PbS2Sn in P4/mmm by MACE-MPA-0 (machine-learned potential) => volume per atom 26.2 Å3/atom
CdGeNSb in P3m1 by LDA (remark: doubtful: it includes the strain energy of another functional's geometry) => heat of formation 0.24 eV/atom
AlRh4Ti3 in Im-3m by MACE-MPA-0 (machine-learned potential) => C11 171.2 GPa, C12 178.9 GPa, C44 64.24 GPa
β-Ga2O3 in C2/m, +1% biaxial strain in the (001) plane by GGA-PBE => longest Ga bond length in the first coordination shell 2.124 Å, lattice strain perpendicular to the (001) planes -0.565 %
C5Si4Sn in I-4m2, +1.8% shear, axes [100] and [001] by HSE06 => calculated minimum direct energy gap 2.083 eV
Pb2HfRuO6 in P4mm, at 10 GPa by GGA-PBE => near-Fermi-level density of states (DOS, window half-width ≈ 0.2 eV) 0.351 states/eV per atom, electron spin polarization in an energy window around EF -13.43 %, highest spin moment of any atom 0.987 μB
rock-salt CTa by GGA-PBE => volume per atom 11.2 Å3/atom [experiment: volume = 11.04 Å³/atom (diffraction)]
GeSi3O8 in P2/m, +2% biaxial strain in the (010) plane by GGA-PBEsol => length of lattice vector a 4.333 Å, b lattice parameter 2.702 Å, unit cell dimension c 8.691 Å, crystallographic density Dx 4.649 g/cm^3, average nearest-neighbour interatomic distance 1.792 Å, shortest center-to-vertex distance in the Ge coordination polyhedron 1.840 Å
Cl2CsNa in Cmcm by LDA (remark: doubtful: it includes the strain energy of another functional's geometry) => heat of formation -2.05 eV/atom
In2AlAsSb2 in P3m1, +0.8% biaxial strain in the (0001) plane by GGA-PBEsol => strain-induced change in total energy 1.148 meV atom⁻¹, average in-plane stress (tensile positive) 0.754 GPa
Bi2OSr4 in I4/mmm by r²SCAN => heat of formation -1.73 eV/atom
InS2Ta in P6_3/mmc by GGA-PBEsol => volume per atom 20.3 Å3/atom